First-principles data

We ran r²SCAN on RbScSnBr6 in P312 and found that its atomic volume is 38.5 Å3/atom. When Ba2LaRuO6 in R-3 is calculated with r²SCAN (remark: not the ground state), the atomic volume is 15.7 Å3/atom. Experiment gives Ba2LaRuO6 (P-1) a volume of 15.59 Å³/atom (diffraction).